According to r²SCAN, Sr2Ru3O8 (C2/m) has a bulk modulus of 127 GPa.
At the r²SCAN level, Zn2SeS (P-4m2) shows a shear modulus of 33 GPa and a Young's modulus of 85 GPa.
At the r²SCAN level, Ti2BeB3 (Imm2) shows a bulk modulus of 221 GPa.
According to HSE06, α-lead(II) oxide has a complexity factor of the holes in HSE06 of 2.8, a hole mass in HSE06, in the lightest direction of 0.86 mₑ, a hole mass in HSE06, in the heaviest direction of 3.19 mₑ, a least vertical distance from the holes' band to the next, near its edge, in HSE06 of 1.93 eV, an assured complexity factor of the holes in HSE06 of 2.8 and an assured density-of-states mass of the holes in HSE06 of 3.31 mₑ.
According to HSE06, NdBiTeO6 (P2_12_12_1) (temperature: 300) has a lattice thermal conductivity in its best direction at 300 K by the Boltzmann equation in HSE06 of 1.74 W/(m K), a mean lattice thermal conductivity with one isotope of each element at 300 K by the Boltzmann equation in HSE06 of 1.68 W/(m K), a share of the heat-carrying phonons' scattering that is by four-phonon collisions at 300 K by the Boltzmann equation in HSE06 of 6.8 %, a free path beyond which half of the heat is carried at 300 K by the Boltzmann equation in HSE06 of 32.8 nm, a lattice thermal conductivity along a at 300 K by the Boltzmann equation in HSE06 of 1.69 W/(m K) and a lattice thermal conductivity along b at 300 K by the Boltzmann equation in HSE06 of 1.59 W/(m K).
According to Boltzmann equation in r2SCAN, rhombohedral lanthanum aluminate (R-3c) (temperature: 300) has a mean lattice thermal conductivity in r2SCAN at 300 K of 10.0 W/(m K), a lattice thermal conductivity in its worst direction at 300 K by the Boltzmann equation in r2SCAN of 9.41 W/(m K), a ratio of the best direction's lattice thermal conductivity to the worst's at 300 K by the Boltzmann equation in r2SCAN of 1.19, a mean width of the phonons, as a share of their frequency, at 300 K by the Boltzmann equation in r2SCAN of 2.07 % and a share of the lattice thermal conductivity that is tunnelling between modes at 300 K by the Boltzmann equation in r2SCAN of 7.46 %. As measured, it has a thermal conductivity of 11.5 W/(m K) (295 K, dc heated bar).
According to r2SCAN+rVV10, LiInSi (P6_3mc) has a volume of 19.7 Å³/atom.
According to r2SCAN+rVV10, Pt7I8Br6 (Cmce) (temperature: 300) has a lattice thermal conductivity in its best direction at 300 K by the Boltzmann equation in r2SCAN of 0.40 W/(m K), a mean lattice thermal conductivity with one isotope of each element at 300 K by the Boltzmann equation in r2SCAN of 0.37 W/(m K), a share of the heat-carrying phonons' scattering that is by four-phonon collisions at 300 K by the Boltzmann equation in r2SCAN of 8.2 %, a free path beyond which half of the heat is carried at 300 K by the Boltzmann equation in r2SCAN of 24.7 nm, a lattice thermal conductivity along b at 300 K by the Boltzmann equation in r2SCAN of 0.33 W/(m K) and a lattice thermal conductivity along c at 300 K by the Boltzmann equation in r2SCAN of 0.40 W/(m K).
At the r²SCAN level, KLi2Ba4Ru2H15 (P-3m1) shows an energy of formation of -0.56 eV/atom.
According to DD-RSH-CAM with spin-orbit coupling, BiNbO2(SeO3)2 (Aem2) has a calculated band gap of 4.54 eV.
According to r2SCAN+U, Er2VO5 (Pnma) has a volume of 12.8 Å³/atom.
At the r²SCAN level, Y5Ga2Pb13 (Pmm2) shows a density of 9.73 g/cm³, an energy above competing phases of 66 meV/atom, a cohesive energy of 3.50 eV/atom and a states at Fermi level of 0.51 per eV per atom.
At the r2SCAN+DMFT at 600 K with J = 0.2 eV, paramagnetic, with an assumed rate for phonons level, NaCaLa2Rh4O12 (Pm) (j: 0.2, double counting: following, bands: r2scan, kelvin: 600) shows a paramagnet's resistivity at 600 K by DMFT of 371 μΩ cm and a paramagnet's Seebeck coefficient at 600 K by DMFT of 69 μV/K.
At the r²SCAN level, the (213) facet of CaAg2Si2 (I4/mmm) shows a work function of 3.87 eV.
According to G0W0 from r2SCAN (with r2SCAN's spin-orbit coupling added), stibiotantalite (TaSbO4) has a calculated least direct gap by G0W0 with spin-orbit coupling of 4.69 eV and a calculated excess of the least direct gap over the band gap by G0W0 with spin-orbit coupling of 0.04 eV.
According to r2SCAN+rVV10, the (011) surface of Zn6Ga2Sb4Te5 (P21) (remark: may be polar) has a surface energy of 0.52 J/m2.
At the r²SCAN level, r-boron nitride (R3m) shows a static permittivity of 5.0. In the lab, BN (phase not stated) shows a static permittivity of 4.2 (ceramic, at 60 Hz).
According to r²SCAN, Li2ZnSeS (R3m) has a net moment of 0.00 μB/atom.
At the r²SCAN level, V2MoN3 (P-62m) shows an energy of formation of -1.07 eV/atom.
According to r2SCAN+rVV10, BaTb2S4 (Pnma) has a shear modulus of 35 GPa and a Young's modulus of 89 GPa.
At the r2SCANh level, NaReO4 (Cmcm) shows a calculated least direct gap of 5.77 eV, a density of 4.66 g/cm³ and an energy above competing phases of 12 meV/atom. Experiment gives NaReO4 (I41/a) a density of 5.39 g/cm³.
At the PBE0 level, AcZrNbO6 (C2/m) shows a calculated least direct gap of 6.19 eV and a density of 6.24 g/cm³.
At the r2SCAN+rVV10 level, (ClO2)PF6 (C2/c) shows a net moment of 0.00 μB/atom.
According to r²SCAN, Sc10Ti4N15 (C2/m) has a bulk modulus of 214 GPa.